First-principles data

When a nanosheet of BaPbSn2F8 (#12) (2 layers) is calculated with HSE06@PBE, the calculated direct gap Eg,dir is 5.122 eV. When the Fe5Ni2(100) surface (#12) (4.1 Å film) is calculated with DFT-PBEsol, the D(E) averaged from about 0.2 eV below to about 0.2 eV above EF is 1.189 states/eV per atom, the spin polarisation near the Fermi level is -57.40 % and the largest local spin magnetic moment μ_spin is 2.709 μ_B. When a substitutional Co impurity at the Ni site (Co_Ni) in NiIrGe (#129) (25% Co) is calculated with vdW-DF2 (remark: doubtful: the average over energy may be far from the value at the Fermi level itself, and can even change the other way), the D(E) averaged from about 0.4 eV below to about 0.4 eV above EF is 0.805 states/eV per atom. We ran PBE+D3 on SnP3 (#166) and found that its D(E) averaged from about 0.2 eV below to about 0.2 eV above EF is 0.228 states/eV per atom. We ran DFT-PBEsol on the (11-20) surface of breithauptite (NiSb) (P63/mmc) (7.8 Å film) and found that its E_vac − EF is 4.75 eV. When the GeSnO4(001) surface (#14) (10.3 Å film) is calculated with HSE06@PBE, the calculated energy gap is 2.68 eV. When Nb4S5Te3 (#8) is calculated with PBE+D3(BJ), the D(E) averaged from about 0.4 eV below to about 0.4 eV above EF is 0.690 states/eV per atom. When the Al2AsSb(11-20) surface (#156) (8.4 Å film) is calculated with HSE06@PBE, the electron affinity χ is 3.58 eV. When MnS2 (#227) is calculated with DFT (LDA) (remark: doubtful: the average over energy may be far from the value at the Fermi level itself, and can even change the other way), the spin polarisation near the Fermi level is -9.46 %. We ran DFT-PBEsol on the hexagonal Pd2Ge(10-10) surface (#189) (5.8 Å film) and found that its average nearest-neighbour interatomic distance is 2.480 Å, its slab thickness between the outermost nuclei is 4.194 Å and its shortest interatomic distance is 2.466 Å. We ran DFT (r2SCAN) on Li2SrGeS4 (#121) and found that its bulk modulus is 45 GPa. When a substitutional Se impurity at the As site (Se_As) (next to 3 Al and 1 Ga) in Ga4Al3BN4As4 (#156) (1 in 8) is calculated with DFT (LDA), the substitution energy is -0.79 eV. When the ZrPtGe2(010) surface (#31) (6.2 Å film) is calculated with DFT-PBEsol, the E_vac − EF is 3.95 eV. When a substitutional Co impurity at the Cu site (Co_Cu) in NiAs-type SnCu (1 in 16) is calculated with DFT (r2SCAN) (remark: doubtful: it includes the strain energy of another functional's geometry), the substitution energy is 0.08 eV. When TiNiGeSi (#31) is calculated with DFT-PBEsol, the average volume per atom is 13.4 Å³/atom. As measured, Mg2SiO4 (Pnma) has a volume of 10.37 Å³/atom (295 K, diffraction). We ran MACE-MPA-0 (machine-learned potential) on Mg2SiO4 (Pbam) and found that its average volume per atom is 9.1 Å³/atom. When the (11-20) surface of Ge2Si (P3m1) (7.9 Å film, hydrogen-capped) is calculated with DFT-PBEsol, the electron affinity χ is 3.36 eV. We ran DFT (r2SCAN) on Se substituting for P (5-fold site) in Sn3N2P2 (P21/m) (1 in 8) and found that its D(E) averaged from about 0.4 eV below to about 0.4 eV above EF is 0.127 states/eV per atom. In experiments on the (110) surface of GaAs (F-43m), the surface energy is 0.86 J/m² (zinc-blende, (110) face). When the zincblende GaAs(110) surface (#216) (18.3 Å film) is calculated with DFT (r2SCAN) (remark: doubtful: it includes the strain energy of another functional's geometry), the surface energy γ is 0.72 J/m². We ran vdW-DF-cx on AlInGaPSb2 (#20) and found that its average volume per atom is 27.7 Å³/atom. We ran DFT-PBEsol on TaW2Mo3 (#35) and found that its formation energy from the elements is -0.04 eV atom⁻¹. Experimentally, RuO2 (P42/mnm) has a work function of 4.8 eV. When the RuO2(100) surface (#136) (6.7 Å film) is calculated with DFT-PBEsol, the E_vac − EF is 5.66 eV. We ran DFT-PBEsol on CsRb5O6 (#44) and found that its average volume per atom is 22.3 Å³/atom. We ran HSEsol on the InVC2(11-20) surface (#160) (10.2 Å film) and found that its calculated direct gap Eg,dir is 1.111 eV. We ran MACE-MPA-0 (machine-learned potential) on MgCdS2O8 (#38) and found that its average volume per atom is 12.5 Å³/atom. When the (100) surface of D022 VAl3 (I4/mmm) (3.8 Å film) is calculated with DFT-PBE, the E_vac − EF is 4.33 eV. When the CuPt-type InGaP2(11-20) surface (4.0 Å film) is calculated with DFT-PBEsol, the average nearest-neighbour interatomic distance is 2.343 Å, the slab thickness between the outermost nuclei is 2.653 Å and the shortest interatomic distance is 2.285 Å. We ran DFT (r2SCAN) on the Al(001) surface (#225) (22.1 Å film) and found that its D(E) averaged from about 0.2 eV below to about 0.2 eV above EF is 0.352 states/eV per atom. When Ga10AlInP10As2 (#1) is calculated with HSE06@PBE, the calculated energy gap is 1.19 eV. When Ga2AlP3 (#119) is calculated with DFT (r2SCAN), the highest zone-center phonon frequency of the computed cell is 453.1 cm⁻¹. We ran PW91 on Al8C3Si3 (P1) and found that its D(E) averaged from about 0.4 eV below to about 0.4 eV above EF is 0.208 states/eV per atom. As measured, In (I4/mmm) has a work function of 4 eV. We ran DFT (LDA) on the (001) surface of In (I-43d) (9.0 Å film) and found that its E_vac − EF is 4.03 eV.